DFT results

Formula & Space group & System & Theory & Remark & Result & measured \\
\hline
ScNa₃Ge₂Se₆ & C2 & - & derived from HSE06, and from the study of doping limits (r2SCAN+rVV10, against HSE06's band edges) & - & energy span from the hole-doping limit to the electron-doping limit 0.52 eV & - \\
inverse spinel magnesium orthotitanate & Imma, no. 74 & - & hybrid DFT (HSE06) & - & smallest HSE06 direct gap between the first and second conduction bands near the band edge (up to 5 eV) 0.62 eV & - \\
NaF$_2$ & Pnnm, no. 58 & - & hybrid DFT (HSE06) & - & computed direct gap E$_g$^dir 4.38 eV & - \\
GaPt$_6$Dy$_2$ & C2/m, no. 12 & - & DFT (r2SCAN) & 4f moments left out & net spin moment 0.00 μB per atom & - \\
NaSiB$_6$ & Cmce, no. 64 & - & r2SCAN+rVV10 & - & density ρ 2.59 g/cc; energy relative to competing phases 10 meV/atom; cohesive energy 5.55 eV/atom & - \\
CaSrBa$_2$Li$_2$Si$_2$N$_6$ & C2/c, no. 15 & - & hybrid DFT (HSE06) & - & computed direct gap E$_g$^dir 2.77 eV & - \\
Ca3Mg2Cu2As4 & P-3m1 & - & DFT (r2SCAN) & - & bulk modulus B 63 GPa & - \\
BaSr$_5$V$_2$O$_{16}$As$_2$ & P$\bar{1}$, no. 2 & - & r2SCAN, of the electrons alone, at long wavelengths & - & birefringence 0.008; RI 1.839 & - \\
nickel(II) telluride (NiTe) & Cmcm, no. 63 & - & DFT (r2SCAN) & - & bulk modulus B 73 GPa & NiTe (P63/mmc): bulk modulus = 103 GPa \\
Sn$_2$NaSb$_2$ & R$\bar{3}$m, no. 166 & - & r2SCAN+rVV10 & - & volume 31.8 Å³ per atom & - \\
Ir$_3$Ge$_2$ & P$\bar{3}$m1, no. 164 & - & DFT (r2SCAN) & - & shear modulus 75 GPa; elastic modulus 202 GPa & - \\
Nb$_3$Lu$_2$N & P4/nmm, no. 129 & - & DFT (r2SCAN) & the magnetic order is undecided & largest local moment 0.20 μB; saturation magnetic polarisation J$_s$ 0.01 T; abs(P(E$_F$)) 0.00 %; E(lowest non-FM order) − E(FM) 1 meV per magnetic atom & - \\
Nb$_2$TiScC$_3$N & P2$_1$/m, no. 11 & - & DFT (r2SCAN) & - & heat of formation -1.11 eV/atom & - \\
Bi$_2$Pb$_2$O$_4$Se & I4/mmm, no. 139 & - & hybrid DFT (HSE06) & - & computed direct gap E$_g$^dir 2.23 eV & - \\
Pt3AgSn4 & Cmce & (110) surface & DFT (r2SCAN) & - & E$_{vac}$ − E$_F$ 4.43 eV & - \\
VTaHf$_3$Si$_3$N & P$\bar{3}$1m, no. 162 & - & DFT (r2SCAN) & the magnetic order is undecided & largest local moment 0.22 μB; saturation magnetic polarisation J$_s$ 0.02 T; abs(P(E$_F$)) 4 %; E(lowest non-FM order) − E(FM) 0.4 meV per magnetic atom & - \\
InCsB$_2$N$_2$ & P6$_3$/mmc, no. 194 & (0001) surface & DFT (r2SCAN) & - & γ$_{surf}$ 0.03 J/m² & - \\
CsBa7Ir12O38 & R3 & - & DFT (r2SCAN) & - & volume 14.6 Å³ per atom & - \\
Al2GeS4 & P-3m1 & - & r2SCAN+rVV10 & - & heat of formation -0.88 eV/atom & - \\
Ga$_2$TlLi$_3$O$_6$ & P$\bar{3}$1m, no. 162 & - & r2SCAN+rVV10 & - & heat of formation -1.70 eV/atom & - \\
senarmontite (antimony trioxide) & - & - & DFT (r2SCAN) & - & volume 18.1 Å³ per atom & volume = 17.10 Å³/atom (diffraction) \\
boron monoselenide (BSe) & P6$_3$mc, no. 186 & - & G0W0@r2SCAN & - & computed smallest vertical QP gap minus fundamental QP gap (G₀W₀ without e–h interaction) 1.06 eV & - \\
NbTh$_2$LaO$_8$ & I$\bar{4}$2m, no. 121 & (103) surface & DFT (r2SCAN) & - & γ$_{surf}$ 1.26 J/m² & - \\
MnCu$_2$SrN$_2$ & P4/nmm, no. 129 & - & DFT (r2SCAN) & - & net spin moment 0.00 μB per atom & - \\
AcPtGa3 & I4mm & - & DFT (r2SCAN) & - & heat of formation -0.88 eV/atom & - \\
SrAu4Zn2 & I4/mmm & - & DFT (r2SCAN) & - & volume 19.1 Å³ per atom & - \\
LuAP perovskite & - & - & SCAN & - & heat of formation -3.63 eV/atom & - \\
V$_{15}$BaF$_{48}$ & P$\bar{1}$, no. 2 & - & r2SCAN+U & the magnetic order is undecided & largest local moment 1.55 μB; saturation magnetic polarisation J$_s$ 0.41 T; E(lowest non-FM order) − E(FM) 1 meV per magnetic atom & - \\
H$_2$SiCO & P4/m, no. 83 & (110) surface & r2SCAN+rVV10 & - & γ$_{surf}$ 0.13 J/m² & - \\
Ga$_{31}$AuAs$_8$P$_{24}$ & R3m, no. 160 & - & r2SCANh & - & heat of formation -0.48 eV/atom & - \\
Al$_3$Zr$_{12}$Mg & P$\bar{6}$m2, no. 187 & - & DFT (r2SCAN) & - & bulk modulus B 96 GPa & - \\
Hf$_2$Al$_3$Y$_2$NaO$_{12}$ & I4$_1$/acd, no. 142 & - & DFT (r2SCAN) & - & volume 12.0 Å³ per atom & - \\